Computed values

## elpasolite K₂NaAlF₆(110) surface, 11.5 Å thick
DFT-PBEsol results
ionization energy: 7.49 eV

## Bi₂BrI₂Cl₃, two-dimensional structure
MS2 results
remark: doubtful
ionization energy: 7.29 eV

## LiAlO2 (P41212), (001) surface, 11.0 Å film
PBE0@PBE results
ionization energy: 8.05 eV

## orthorhombic LaSO(110) surface (No. 64), 8.0 Å thick
revTPSS results
ionization energy: 3.62 eV

## AuBr, Te substituting for Br in a sheet, 5.56% Te
DFT-PBEsol results
remark: doubtful: the cells may differ in a second way, such as a distortion that only some of them made, so their differences needn't come from the stated change
ionization energy: 5.23 eV

## trigonal In₂PSb(11-20) surface (No. 156), 6.6 Å thick
DFT-PBE results
ionization energy: 5.00 eV

## tetragonal RbKBrI(110) surface (No. 123), 10.6 Å thick
PBE+D3(BJ) results
ionization energy: 5.73 eV

## orthorhombic TlI (No. 63), two-dimensional structure, 4L
DFT (LDA) results
ionization energy: 5.34 eV
experimental value: TlI (Cmcm): ionisation energy = 5.6 eV (photoelectric emission)

## trigonal SnSi₃(11-20) surface (No. 156), H-terminated 4.1 Å slab
DFT (LDA) results
ionization energy: 5.58 eV

## rhombohedral InB₃P₂Sb₂(11-20) surface (No. 160), 3.7 Å thick
PBE+D3(BJ) results
ionization energy: 4.89 eV

## thortveitite-type In2Ge2O7 (C2/m), (110) surface, 5.3 Å film
DFT-PBE results
ionization energy: 7.40 eV

## orthorhombic TiO₂(001) surface (No. 62), 18.0 Å thick
DFT-PBE results
ionization energy: 6.61 eV
experimental value: TiO2 (P42/mnm): ionisation energy = 7.36 eV (single crystal, (001) face, photoelectron spectroscopy)

## rhombohedral ZnSiP₂(11-20) surface (No. 160), 7.5 Å thick
DFT-PBE results
ionization energy: 5.30 eV

## ZrTiHf₄S₁₂, two-dimensional structure
DFT-r2SCAN results
ionization energy: 6.54 eV

## tetragonal ZrHfO₄(100) surface (No. 119), 6.0 Å thick
DFT-PBE results
ionization energy: 6.45 eV

## 3R-WS2 (R3m), sheet, 1 layer
DFT (LDA) results
ionization energy: 5.93 eV
experimental value: WS2 (R3m): ionisation energy = 5.74 eV (film, 1 layer)

## cubic CdF₂(110) surface, 11.2 Å thick
HSE06@PBE results
ionization energy: 8.98 eV
experimental value: CdF2 (Fm-3m): ionisation energy = 11.7 eV (photoemission threshold, Ar-sputtered and annealed surface, UPS)

## trigonal PtS₂ (No. 164), two-dimensional structure, 3L
PBE+D3(BJ) results
ionization energy: 5.41 eV

## trigonal Li₃LaPSb(11-20) surface (No. 156), 8.9 Å thick
DFT-PBE results
ionization energy: 3.83 eV

## rhombohedral Ga₂TeSe (No. 160), two-dimensional structure, 2L
HSE06@PBE results
remark: doubtful
ionization energy: 5.18 eV

## layered LiMoO₂(11-20) surface (No. 166), 5.5 Å thick
DFT-PBEsol results
ionization energy: 3.14 eV

## orthorhombic Ba₂Ge(010) surface (No. 62), 5.5 Å thick
DFT-PBE results
ionization energy: 0.22 eV

## rhombohedral SnBiInTe₄ (No. 160), two-dimensional structure, 2L
DFT-r2SCAN results
remark: doubtful
ionization energy: 4.68 eV

## monoclinic Na₂CdSnSe₄(010) surface (No. 12), 6.0 Å thick
revPBE results
ionization energy: 4.33 eV

## TiSiO4 (I41md), (110) surface, 4.4 Å film
RPBE results
ionization energy: 7.91 eV

## monoclinic LaYO₃(010) surface (No. 12), 7.6 Å thick
DFT-PBEsol results
ionization energy: 4.20 eV

## orthorhombic RbO(100) surface (No. 71), 10.4 Å thick
TPSS results
ionization energy: 2.00 eV

## monoclinic MoSeS (No. 12), two-dimensional structure, 1-layer
PBE+D3(BJ) results
ionization energy: 5.54 eV

## BiSbSeTe2 (C2/m), sheet, 1 layer
rev-vdW-DF2 results
ionization energy: 5.34 eV

## GaAlTe2 (P3m1), sheet, 1 layer
HSE06@PBE results
remark: doubtful
ionization energy: 5.47 eV

## rock-salt CaO (Fm-3m), (110) surface, 6.8 Å film
DFT-PBE results
ionization energy: 3.72 eV

## hexagonal ScAuGe(11-20) surface (No. 186), 8.6 Å thick
DFT-PBEsol results
ionization energy: 4.21 eV